Computed values

Mg2HfZrTi2O10 (Cm); MACE-MPA-0+D3(BJ) (machine-learned potential); heat of formation -3.30 eV atom⁻¹
ilmenite-type lithium metatantalate; DFT-PBEsol (remark: doubtful: it includes the strain energy of another functional's geometry); heat of formation -2.74 eV atom⁻¹; vs measured: LiTaO3 (rhombohedral, R3c): formation enthalpy -1416 kJ/mol (powder, 298 K, oxide melt solution calorimetry with thermochemical cycle)
Sb$_2$TaNbS$_8$, isolated sheet; r²SCAN+D3(BJ)-ATM; heat of formation -0.73 eV atom⁻¹
hexagonal tungsten disulphide (P6$_3$/mmc); DFT (LDA) (remark: doubtful: it includes the strain energy of another functional's geometry); heat of formation -1.04 eV atom⁻¹; vs measured: formation enthalpy -259.4 kJ/mol (hexagonal, 298 K)
rhombohedral BiSbTe$_3$ (R3m), isolated sheet, number of layers: 1; PBE+D3 (remark: doubtful: it includes the strain energy of another functional's geometry); heat of formation -0.10 eV atom⁻¹
rhombohedral LuScNi$_2$Sb$_2$ (R3m); SevenNet-l3i5+D3(BJ) (machine-learned potential); heat of formation -0.95 eV atom⁻¹
orthorhombic TaNbW$_{12}$ (Cmmm); AM05; heat of formation -0.04 eV atom⁻¹
orthorhombic K$_2$AgAs (Cmcm); DFT (r2SCAN) (remark: doubtful: it includes the strain energy of another functional's geometry); heat of formation -0.50 eV atom⁻¹
monoclinic TaSnS$_3$Se (Pm), isolated sheet, number of layers: 1; MACE-MPA-0 (machine-learned potential) (remark: doubtful: it includes the strain energy of another functional's geometry); heat of formation -0.65 eV atom⁻¹
cubic HfSn$_3$C$_4$ (P$\bar{4}$3m); DFT-PBE; heat of formation 0.53 eV atom⁻¹
rhombohedral SnBiSbTe$_4$ (R3m); SevenNet-l3i5 (machine-learned potential) (remark: doubtful: it includes the strain energy of another functional's geometry); heat of formation -0.21 eV atom⁻¹
monoclinic Sb$_4$Se$_3$SI$_4$ (Pm); PBE+D3; heat of formation -0.47 eV atom⁻¹
cubic In$_4$AsP$_3$ (P$\bar{4}$3m); DFT-PBEsol (remark: doubtful: it includes the strain energy of another functional's geometry); heat of formation -0.20 eV atom⁻¹
trigonal Mg$_6$SeTe$_5$ (P3m1); DFT (r2SCAN) (remark: doubtful: it includes the strain energy of another functional's geometry); heat of formation -1.11 eV atom⁻¹
Sc6B2TlSn (Fm-3m); DFT (LDA) (remark: doubtful: it includes the strain energy of another functional's geometry); heat of formation -0.53 eV atom⁻¹
hexagonal Ta$_2$AsP (P$\bar{6}$m2); DFT-PBEsol; heat of formation -0.82 eV atom⁻¹
normal spinel magnesium orthostannate; MACE-MPA-0 (machine-learned potential); heat of formation -2.38 eV atom⁻¹
trigonal SnSTe (P3m1); PET-OMat-S (machine-learned potential) (remark: doubtful: it includes the strain energy of another functional's geometry); heat of formation -0.15 eV atom⁻¹
Cs3RbSe6 (Cm); MACE-MPA-0 (machine-learned potential) (remark: doubtful: it relaxed to a cell whose proportions differ from the given one's by over 8%); heat of formation -0.84 eV atom⁻¹
orthorhombic Cd$_3$ZnSe$_4$ (Pmm2); revTPSS (remark: doubtful: it includes the strain energy of another functional's geometry); heat of formation -0.56 eV atom⁻¹
Hg2Mg5ZnS4Se4 (P1); PET-OMat-S+D3(BJ) (machine-learned potential); heat of formation -0.97 eV atom⁻¹
monoclinic ZrSnSe$_4$ (P2/m); PBE+D3(BJ); heat of formation -0.79 eV atom⁻¹
monoclinic YIn$_3$O$_6$ (Pc); DFT-PBEsol; heat of formation -2.10 eV atom⁻¹
hexagonal V$_2$CrTa$_3$C$_6$ (P$\bar{6}$); revPBE; heat of formation -0.04 eV atom⁻¹